Calculated properties

SCAN+rVV10 run on Cu3Au-type InPt3 finished: cell volume per atom = 16 Å3/atom; vs lab value: volume 15.86 Å³/atom (diffraction)
HSE12s run on Ag5Sn [R32], +1.2% biaxial strain in the (10-10) plane finished: cell volume per atom = 19 Å3/atom